Within DFT-r2SCAN, monoclinic ordered ScSn0.5Ge0.5 in C2/m is found to have a mean atomic volume of 21 Å3/atom.

orthorhombic LiSi2N3 in Cmc21 was studied in QSGW with the vertex, where its vertex-corrected QSGW band gap equals 7.87 eV and its smallest direct gap in vertex-corrected quasiparticle self-consistent GW equals 8.28 eV. As measured, it has a band gap of 6.4 eV (powder).

CoF4 in P21/c was studied in r2SCAN+U, where its crystallographic density Dx equals 3.65 g/cc and its energy relative to competing phases equals 15 meV per atom.

Within DFT-r2SCAN, the (100) surface of orthorhombic Ta4Mn5CoAl2 in Amm2 is found to have an E_surf of 2.5 J m-2.

Within DFT-r2SCAN, KAlH4 in Pnma is found to have a crystallographic density Dx of 1.28 g/cc, an energy relative to competing phases of -40 meV per atom and an E_coh of 2.57 eV per atom. In the lab, it shows a density of 1.24 g/cm³.

monoclinic Nb3Ge5 in C2/c was studied in DFT-r2SCAN, where its net spin moment equals 0.0 μ_B/atom.

Within DFT-r2SCAN, 6H-perovskite Ba3BiIr2O9 is found to have a maximum atomic magnetic moment μ_max of 0.19 μB, a μ0M of 0.00 T and an energy change from FM to the most stable non-FM ordering of -1 meV per magnetic atom.

orthorhombic Ti6Ge in Cmcm was studied in DFT-r2SCAN, where its crystallographic density Dx equals 5.16 g/cc, its energy relative to competing phases equals 43 meV per atom, its E_coh equals 4.81 eV per atom and its density of states at the Fermi level equals 0.58 per eV per atom.

Within r2SCAN+U, ZnCo2MnO4 in Amm2 is found to have a maximum atomic magnetic moment μ_max of 3.96 μB, a μ0M of 0.00 T and an energy change from FM to the most stable non-FM ordering of -78.1 meV per magnetic atom.

triclinic BaWC2 in P1 was studied in r2SCAN+rVV10, where its mean atomic volume equals 19 Å3/atom.

monoclinic Rh2RuTe6 in C2/m was studied in r2SCAN+rVV10, where its mean atomic volume equals 23 Å3/atom.

rhombohedral manganese monosulfide in R-3m was studied in r2SCAN+rVV10, where its modulus of elasticity in shear equals 11 GPa and its Young's modulus of elasticity equals 30 GPa.